DFT results

[DFT-r2SCAN] HfTiSiGe in P21/m, +1.6% biaxial strain in the (001) plane: length of lattice vector a = 5.262 Å, unit cell dimension b = 3.753 Å, c lattice constant = 7.267 Å, mass density = 8.113 g/cm³, average nearest-neighbor distance = 2.591 Å, shortest Si–neighbor distance in the first coordination shell = 2.427 Å
[DFT-HSE06] YbH4N2 in I41/amd (remark: 4f levels left out): calculated smallest direct gap = 4.071 eV, harmonic mean of the directional hole effective masses = 0.984 m₀
[SevenNet-0 (machine-learned potential)] Au3Pt5 in R-3m (remark: without LO-TO splitting): highest phonon wavenumber at q = 0 (without LO–TO splitting) = 135 cm-1
[PET-OMat-S (machine-learned potential)] Pt2La3Ge2 in Immm (remark: without LO-TO splitting): highest phonon wavenumber at q = 0 (without LO–TO splitting) = 194 cm-1
[rSCAN] magnesium metaphosphate (MgP2O6) in P-31m: volume = 9 Å^3/atom
[DFT-PBEsol] FeCdC2O6 in R-3, antiferromagnetic order between adjacent (10-11) planes: net spin moment = 0.0 μB/atom
[DFT-PBEsol] VHfW2N4 in R3m: density of states within about 0.2 eV of the Fermi energy = 0.438 states/eV per atom, spin polarisation of the electronic states near the Fermi level = 14.72 %, largest local spin magnetic moment μ_spin = 0.674 Bohr magnetons
[DFT (LDA)] Zn2Ni3Pt3 in Pmmm: net spin moment = 0.2 μB/atom
[DFT-PBEsol] In4Ca2SrO9 in R32: calculated smallest direct gap = 1.684 eV
[DFT-PBEsol] Al5CoTaTi3 in P4mm: formation enthalpy = -0.4 eV/atom
[DFT-r2SCAN] Nb2PdSe6, 2D slab: average nearest-neighbor distance = 2.531 Å, thickness t measured between outermost atomic centres = 3.877 Å, length of lattice vector a = 3.402 Å, unit cell dimension b = 19.03 Å, mean distance between the selenium site and the 3 closest atoms = 2.601 Å
[rVV10] C12F8N4S2 in C2/m, at a pressure of 1.5 GPa: volume = 12 Å^3/atom
[DFT-r2SCAN] SnLa4Se3 in I4/mmm, -2.25% strain along the [110] axis, no transverse cell relaxation: density of states within about 0.2 eV of the Fermi energy = 0.418 states/eV per atom, ΔE vs. the undeformed cell = 5.771 meV per atom, σ (uniaxial, tension positive) = -2.655 GPa
[DFT-HSE06] Cu2USi2 in P4/nmm, (100) in-plane biaxial strain of +2%: calculated energy gap = 0.0 eV [experiment: unstrained Cu2USi2 (I4/mmm): band gap 0 eV (a metal, no gap)]
[BLYP] D022 Pd3Ta in I4/mmm: calculated energy gap = 0.0 eV
[rSCAN] InN in F-43m, at 10 GPa: volume = 15 Å^3/atom [experiment: InN (P63mc) at ambient pressure: volume 15.39 Å³/atom (diffraction)]
[PBEsol+DMFT] monostrontium ruthenate (SrRuO3) in Imma: calculated energy gap = 0.0 eV [experiment: SrRuO3 (Pnma): band gap 0 eV (a metal, no gap)]
[rev-vdW-DF2] AlB3N3Sb in P-6m2, on the lattice of AlB3N3As: density of states within about 0.2 eV of the Fermi energy = 0.107 states/eV per atom
[vdW-DF] MgTaIr2 in P4/mmm: density of states within about 0.2 eV of the Fermi energy = 0.689 states/eV per atom, average electron speed at the Fermi level = 4.131 10⁵ m/s
[DFT-PBEsol] uranium trisilicide (USi3) in Pm-3m: volume = 16 Å^3/atom [experiment: volume 16.36 Å³/atom (diffraction)]
[DFT-PBEsol] ZrO2 in C2/m: ΔE relative to P3121 = -285.5 meV per atom
[DFT-HSE06] HgBe3S4 in P-43m: lowest zone-centre optic mode frequency (negative when imaginary) = 91.13 cm-1
[HISS] RhCo4RuMoTa in Amm2, -3% uniaxial deformation along [100]: density of states within about 0.2 eV of the Fermi energy = 0.339 states/eV per atom
[DFT-PBEsol] BaB2PbO6 in R-3: conduction-band effective mass = 0.83 m₀